Computed values

HSEsol gives ZrSi2O6 [C222] a calculated E_g^dir of 6.914 eV.

PET-OMAD-S (machine-learned potential) gives KCu4In6 [P-6m2] an elastic constant C44 of 29.30 GPa, a ν_VRH of 0.306, a longitudinal wave speed c_L in a polycrystal of 3.474 km/s, a shear sound speed (polycrystalline) of 1.835 km/s and a Debye temperature derived from elastic moduli of 224.2 K.

rigid-ion Morse (force field) gives spinel cobalt orthosilicate an average volume per atom of 9.7 A^3/atom. When Co2SiO4 (Pnma) is measured, the volume is 10.56 Å³/atom (diffraction).

GGA-PBEsol gives InGa3P4 [R3m, no. 160] (+2.4% (11-20) biaxial strain) a unit-cell parameter a of 3.977 Å, a lattice parameter c of 39.48 Å, a density of 4.203 g/cm^3, an average nearest-neighbour interatomic distance of 2.405 Å, a shortest P nearest-neighbour distance of 2.382 Å and a longest P–neighbour distance in the first coordination sphere of 2.584 Å.